First-principles data

## Cd$_2$SiO$_4$ (cadmium orthosilicate) (space group C2/m, No. 12)
r2SCAN+rVV10 results
V/N: 10.6 Å³ per atom

## W$_2$CoIrNi$_2$Si$_6$ (space group Fmm2, No. 42)
HISS results
V/N: 14.0 Å³ per atom

## Cd$_3$SeC$_3$ (space group P-6m2, No. 187)
optB88-vdW results
V/N: 17.3 Å³ per atom

## Zr4AsP3Te2Se2 (space group P1)
MACE-MPA-0 (machine-learned potential) results
V/N: 21.1 Å³ per atom

## ordered Mg$_{0.2}$Cd$_{0.8}$Se$_{0.6}$S$_{0.4}$ (space group C2, No. 5)
vdW-DF3-opt2 results
V/N: 26.9 Å³ per atom

## YCu$_3$Ga$_2$ (space group Cmmm, No. 65)
r²SCAN results
V/N: 15.5 Å³ per atom

## LaZnGa (space group P6$_3$/mmc, No. 194)
r²SCAN results
V/N: 23.5 Å³ per atom

## TaMo3Au2 (space group Amm2)
GGA-PBEsol results
V/N: 16.1 Å³ per atom

## Ta$_6$Ge$_2$P (space group P-62m, No. 189)
r²SCAN results
V/N: 16.3 Å³ per atom

## LiAuP2 (space group C2/m)
HSE results
V/N: 19.3 Å³ per atom

## Zr$_2$Ti$_2$C$_3$ (space group R-3m, No. 166)
r²SCAN results
V/N: 13.3 Å³ per atom

## Ta$_2$Si (ditantalum silicide) (space group P-3m1, No. 164), (10-10) biaxial strain, ε = -2%
r2SCAN+rVV10 results
V/N: 17.3 Å³ per atom

## orthorhombic osmium diboride (space group Pmmn, No. 59), (001) biaxial strain, ε = +2%
r²SCAN results
V/N: 9.4 Å³ per atom
experiment: unstrained OsB2 (Pmmn): volume = 9.14 Å³/atom (diffraction)

## NbSn$_2$S$_2$Se$_4$ (space group P3m1, No. 156)
r2SCAN+rVV10 results
V/N: 23.8 Å³ per atom

## AgAuBr$_2$Cl$_2$ (space group P-1, No. 2), (001) biaxial strain, ε = -3%
rVV10 results
V/N: 25.6 Å³ per atom

## HfGeN$_2$O (space group I4mm, No. 107)
optB88-vdW+U results
V/N: 15.5 Å³ per atom